Simulation summary

[DFT (LDA)] ordered In₀.₂₅Ga₀.₇₅BO₃ (space group R32), (0001) in-plane biaxial strain of -2.4%: calculated Eg = 2.3 eV
[LAK] Ni₃Pt₃Fe₂ (space group P4mm): electronic DOS in a window of about ±0.2 eV centered on the Fermi energy = 0.555 states/eV per atom, spin polarization near the Fermi level = -48.12 %, maximum site-projected spin moment = 3.444 Bohr magnetons
[DFT (LDA)] B2 MgLa (space group Pm3̄m): mean atomic volume = 30 Å3/atom; vs experiment: volume = 31.17 Å³/atom (diffraction)
[PW91] ordered Ga₀.₇₅Al₀.₂₅P₀.₇₅As₀.₂₅ (space group R3m), (112̄0) in-plane biaxial strain of -3%: average electron effective mass = 0.36 m₀
[DFT-r2SCAN] Sn₂Cu₅Pd (space group Pm), uniaxial [100] strain of -0.5%: electronic DOS in a window of about ±0.2 eV centered on the Fermi energy = 0.294 states/eV per atom, E_strain = 0.117 meV per atom, stress along the uniaxial loading direction (positive for tension) = -0.650 GPa
[rVV10] ottemannite Sn2S3 (space group Pnma): harmonic mean of the directional hole effective masses = 0.811 m₀
[DFT-PBEsol] Pt4CuAl3 (space group P3m1): electronic DOS in a window of about ±0.2 eV centered on the Fermi energy = 0.390 states/eV per atom
[PBEsol+D3(BJ)] trigonal magnesium arsenide: mean atomic volume = 20 Å3/atom; vs experiment: Mg3As2 (Pn-3m): volume = 22.70 Å³/atom (diffraction)
[r2SCAN+rVV10] ordered Al₀.₆₂₅In₀.₁₂₅Ga₀.₂₅Sb₀.₂₅As₀.₇₅ (space group Pm), uniaxial [010] strain of -2% (remark: doubtful): average electron effective mass = 0.11 m₀
[GLLB-SC] TaSbO₅ (space group Pmma), pressurized to 8 GPa: calculated Eg = 2.5 eV
[PET-OMAD-S (machine-learned potential)] ordered W₀.₂₅Mo₀.₇₅N (space group P2/m), (010) in-plane biaxial strain of +2.4%: mean atomic volume = 10 Å3/atom
[PET-OMAD-S (machine-learned potential)] ordered Cd₀.₈Zn₀.₂Te (space group Imm2), (001) in-plane biaxial strain of -1%: mean atomic volume = 33 Å3/atom
[r2SCAN+rVV10] hexagonal GeSb4Te7 (space group P-3m1), +2.4% biaxial strain in the (0001) plane: strain perpendicular to the (0001) plane = -2.691 %
[r2SCAN+rVV10] α-SnSe (space group Pnma): GH = 19.27 GPa, E_VRH = 47.58 GPa, Poisson's ratio (Voigt–Reuss–Hill average) = 0.235; vs experiment: shear modulus = 16 GPa (α), Young's modulus = 39 GPa (α), Poisson's ratio = 0.37 (ultrasonic pulse echo)
[MACE-MPA-0 (machine-learned potential)] KFeCl3 (space group Pnma): mean atomic volume = 25 Å3/atom; vs experiment: volume = 23.71 Å³/atom (diffraction)
[rev-vdW-DF2] Sn₂AsF (space group Pmn2₁), pressurized to 0.5 GPa (remark: doubtful: the gap is so narrow that the bands may be inverted): average electron effective mass = 0.18 m₀
[TPSS] AlMgSe₂I (space group P2/m) (remark: doubtful): harmonic mean of the directional hole effective masses = 0.770 m₀
[DFT-PBEsol] Ni₅PtMn₂ (space group P4/mmm): cell parameter a = 3.591 Å, length of lattice vector c = 7.111 Å, ρ_calc = 10.84 g/cm³, mean nearest-neighbour distance = 2.492 Å, shortest Pt–neighbor distance in the first coordination shell = 2.539 Å, largest Pt–ligand distance in the first coordination shell = 2.579 Å
[DFT-HSE06] Sn2SSe (space group Pmc21): calculated Eg = 0.9 eV
[DFT-HSE06] ordered ZnS₀.₂₅Se₀.₇₅ (space group P4/mmm): calculated Eg = 0.0 eV
[DFT-PBEsol] Y3TaO7 (space group Cmcm), at 8 GPa: cell parameter a = 7.230 Å, b lattice parameter = 10.29 Å, length of lattice vector c = 7.353 Å, ρ_calc = 6.794 g/cm³, mean nearest-neighbour distance = 2.066 Å, shortest O–neighbor distance in the first coordination shell = 1.957 Å
[DFT-PBE] chromium diselenide, free-standing 2D crystal, +2% in-plane uniaxial strain perpendicular to the shortest lattice vector: net spin moment = 0.7 Bohr magnetons per atom
[MACE-MPA-0 (machine-learned potential)] NiRuNb₂Si₂ (space group R3̄m): formation energy = -0.1 eV per atom
[MACE-MPA-0 (machine-learned potential)] barium aluminum tantalate (space group P4/mmm), (001) in-plane biaxial strain of +1%: mean atomic volume = 14 Å3/atom
[DFT-PBEsol] Ce₂BeAs₂Te (space group P6̄m2), pressurized to 6 GPa (remark: doubtful): electronic DOS in a window of about ±0.2 eV centered on the Fermi energy = 2.011 states/eV per atom, spin polarization near the Fermi level = 83.97 %
[DFT-PBE] ZrTiO4 (space group Pmn21), +3% uniaxial strain along [100]: largest Zr–ligand distance in the first coordination shell = 2.090 Å, mean lateral strain ε_lat = -0.965 %
[optB88-vdW] MoTaSeTe₃ (space group P3̄m1) (remark: doubtful): electronic DOS in a window of about ±0.4 eV centered on the Fermi energy = 0.453 states/eV per atom
[optB88-vdW] SbNbTe4 (space group P-6m2): electronic DOS in a window of about ±0.2 eV centered on the Fermi energy = 0.867 states/eV per atom
[DFT-PBEsol] ordered W₀.₅Mo₀.₅GeSi (space group P4/mmm): formation energy = -0.3 eV per atom
[DFT-PBEsol] TaScMg₂ (space group Pmm2), (001) in-plane biaxial strain of +1%: largest Ta–ligand distance in the first coordination shell = 3.169 Å, strain perpendicular to the (001) plane = -1.021 %
[DFT-PBE] Zr₃Si₃N₈ (space group R3̄m): formation energy = -0.9 eV per atom
[DFT-r2SCAN] ZnInAs (space group F4̄3m): calculated Eg = 0.0 eV